Calculated properties

With LDA, we obtain for Si2GeO6 in C2 (-1.6% biaxial strain in the (010) plane) a calculated energy band gap of 4.5 eV.

Experimentally, HgSO4 (Pmn21) has a band gap of 4.13 eV (298 K, UV-Vis-NIR transmittance). With HSE06@PBE, we obtain for HgSO4 in Pmn21 a calculated energy band gap of 3.2 eV.

With HSE06@PBE, we obtain for ZnSnO2 in P4mm a calculated energy band gap of 2.3 eV.

With GGA-PBEsol, we obtain for intermetallic ZnAl2 in P-3m1 a calculated energy band gap of 0.0 eV.

With HSE06@PBE, we obtain for HfZrO4 in P21/m (-1% biaxial strain in the (010) plane) a calculated energy band gap of 6.2 eV.

In the lab, TiBaO3 (perovskite, P4mm) shows a band gap of 3.3 eV (approximate). Calculations on orthorhombic perovskite TiBaO3 with HSEsol yield a calculated energy band gap of 3.8 eV.

Calculations on CdHgCu2S4 in P3m1 with GGA-PBEsol yield a calculated energy band gap of 0.0 eV.

Calculations on Si5GeN8 in Pm (+2.4% uniaxial strain along [010], other dimensions held) with HSE06@PBE yield a calculated energy band gap of 5.1 eV.

With PBE+D3, we obtain for Ag2SnF6 in P-31m a calculated energy band gap of 1.2 eV.

Calculations on ScTaO4 (scandium tantalum oxide) in P-4m2 (at p = 6 GPa) with HSEsol yield a calculated energy band gap of 4.0 eV.

With GGA-PBEsol, we obtain for CaSrTi2O6 (calcium strontium titanium oxide) in P4/mmm (at the lattice parameters of CaSrHf2O6) a calculated energy band gap of 1.6 eV.

As measured, AgAlO2 (orthorhombic β, Pna21) at ambient pressure has a band gap of 2.95 eV. With r²SCAN, we obtain for AgAlO2 (silver aluminum oxide) in R3m (at p = 3 GPa) a calculated energy band gap of 1.5 eV.

In the lab, Ba0.5Sr0.5TiO3 (alloy, Pm-3m) shows an optical gap of 3.2 eV (film, spin-coated at 8000 rpm on Si, annealed at 850 C, Tauc plot from reflectance). Calculations on BaSrTi2O6 (barium strontium titanium oxide) in Amm2 ((001) in-plane biaxial strain of +1.2%) with WC yield a calculated energy band gap of 2.0 eV.

With LDA, we obtain for Co2Pd2GeSi in P-6m2 (remark: not the ground state) a calculated energy band gap of 0.0 eV.

Calculations on ordered ZnS0.5Se0.5 in R3m with r²SCAN yield a calculated energy band gap of 2.1 eV.

As measured, unstrained PdSi (B31, Pnma) has a band gap of 0 eV (a metal, no gap). With GGA-PBE, we obtain for PdSi in Pmmn (on the lattice of NiSi) a calculated energy band gap of 0.0 eV.

With HSE06@PBE, we obtain for Li8HfO6 (lithium hafnium oxide) in R-3 (uniaxial strain ∥ [0001]: +2%) a calculated energy band gap of 7.1 eV.

With HSE06@PBE, we obtain for In2GaAlO6 in P-6m2 (+3% uniaxial strain along [0001], other dimensions held) a calculated energy band gap of 3.0 eV.

Calculations on Al3In3PAs5 in Cm (uniaxially strained by -4.5% along [001], zero transverse strain) with HSE06@PBE yield a calculated energy band gap of 1.5 eV.

As measured, unstrained MnPt (P4/mmm) has a band gap of 0 eV (metallic, no gap). Calculations on intermetallic MnPt in P4/mmm ((001) in-plane biaxial strain of +3%) with GGA-PBEsol yield a calculated energy band gap of 0.0 eV.

With HSE06@PBE, we obtain for ordered Mg0.5Zn0.5F2 in I41/amd a calculated energy band gap of 6.6 eV.

Experiment gives unstrained AgAlTe2 (I-42d) a band gap of 2.27 eV (300 K, room-temperature measurement quoted from Tell et al.). With PW91, we obtain for AgAlTe2 (silver aluminum telluride) in P-3m1 (+3% (0001) biaxial strain, out-of-plane dimension fixed) a calculated energy band gap of 0.0 eV.

Measurements on TlInS2 (C2/c) find a band gap of 2.2 eV (indirect). With r²SCAN, we obtain for TlSe-type TlInS2 in I4/mcm a calculated energy band gap of 1.2 eV.

Experiment gives CdS (F-43m) a band gap of 2.42 eV (sphalerite, 298 K). Calculations on hawleyite (CdS) with GW (G0W0 from PBE) yield a calculated energy band gap of 2.2 eV.

With HSE06@PBE, we obtain for Tl2MoO6 (thallium molybdenum oxide) in P-31m a calculated energy band gap of 2.5 eV.

Calculations on intermetallic CoNi in P2/m with r²SCAN yield a calculated energy band gap of 0.0 eV.

When PbS (Fm-3m) is measured, the band gap is 0.4 eV (galena). Calculations on B1 PbS with rVV10 yield a calculated energy band gap of 0.4 eV.

Calculations on RbMnSb (rubidium manganese antimonide) in P4/nmm with PBE0 yield a calculated energy band gap of 2.4 eV.

Calculations on Ba2ScNbO6 in P4/mmm with r²SCAN yield a calculated energy band gap of 0.9 eV.

Calculations on alpha-cristobalite-like CO2 in P41212 with PW91 yield a calculated energy band gap of 6.6 eV.

Calculations on perovskite ZnKF3 in Pm-3m (uniaxially strained by +2% along [001], zero transverse strain) with HSE06@PBE yield a calculated energy band gap of 6.2 eV.

With HSEsol, we obtain for tetragonal SiS2 in I-42d (uniaxial strain ∥ [100]: -3%) a calculated energy band gap of 3.8 eV.